Computed values

In the lab, VSe2 (P-3m1) shows a work function of 5 eV (film, 1 layer, 300 K, synchrotron photoemission). Calculations on a nanosheet of VSe2 in P-3m1, no. 164 (2 layers thick) with PBE+D3(BJ) (remark: not the ground state) yield a work function of 5.00 eV.
With RPBE, we obtain for titanium-site indium (InTi) (site 1 of 2) in BaSrTi2O6 in P4mm, no. 99 (substituted fraction x = 1/8) (remark: doubtful) a net spin moment of the cell of 0.005 μB and a largest spin moment on one atom of 0.000 μB.
With HSE06@PBE, we obtain for a (110) thin film of TlI (about 15 Å thick, with rubidium in place of the outermost thallium) an electron affinity of 2.74 eV.
Calculations on a (110)-oriented NaCl-type RbH surface (thickness t = 12.6 Å) with revPBE+D3(BJ) yield a surface energy of 0.40 J/m2.
With DFT (r2SCAN), we obtain for neutral antisite aluminum on the indium sublattice (AlIn) in InAlSb2 in P3m1, no. 156 (36-atom supercell, elemental reference states) a formation energy of -0.08 eV.
Calculations on silicon-site phosphorus (PSi) (site 2 of 3) in Ti2Si3C5 in R3m, no. 160 (x_P = 16.7%) with DFT (PBE) yield a computed gap between filled and empty levels of 0.000 eV.
Experiment gives Ta (Im-3m) a volume of 18.06 Å³/atom (diffraction). Calculations on Ta in Im-3m with DFT (r2SCAN) yield a volume of 18.1 Å³/atom.
With PET-OMat-S+D3(BJ) (machine-learned potential), we obtain for a nanosheet of In3GaSe4 in P2_1/m, no. 11 (1 monolayer) a cleavage energy of 0.30 J/m2.
With MS2, we obtain for the (11-20) surface of GaAl2P3 in P3m1 (5.8 Å film) (remark: doubtful: it includes the strain energy of another functional's geometry) a surface energy of 1.06 J/m2.
Experimentally, CuAlCl4 (P-42c) has a = 5.441, c = 10.113 Å (single crystal, single-crystal X-ray diffraction). Calculations on CuAlCl4 in P-42c with DFT (PBEsol) yield a lattice constant a of 5.400 Å and a lattice constant c of 9.877 Å.
With DFT (r2SCAN), we obtain for aluminum-site niobium (NbAl) in B2 AlRu (x_Nb = 25%) a lattice constant a of 3.030 Å, a mean distance from the doped site to its 8 nearest neighbours of 2.624 Å and a change in volume per atom of 4.944 %.
Calculations on a (010)-oriented β-TaNO surface (thickness t = 5.1 Å) with MACE-MPA-0+D3(BJ) (machine-learned potential) yield a surface energy of 3.18 J/m2.
With DFT (PBEsol), we obtain for Sn2GeSiO8 in C2, no. 5 (remark: doubtful) a hole mass (harmonic mean over directions) of 4.380 m_e.
Calculations on PdCuSn2 in Pnnm, no. 58 with DFT (PBEsol) yield a volume of 19.0 Å³/atom.
Calculations on CsKCl2 in P4/mmm, no. 123 with PBE+D3+SOC yield an energy of mixing from KCl and CsCl in the Fm-3m structure of 39.03 meV/atom.
Calculations on a (001)-oriented Sr2PdO3 surface in Immm, no. 71 (thickness t = 19.1 Å) with GLLB-SC yield a computed band gap of 1.01 eV.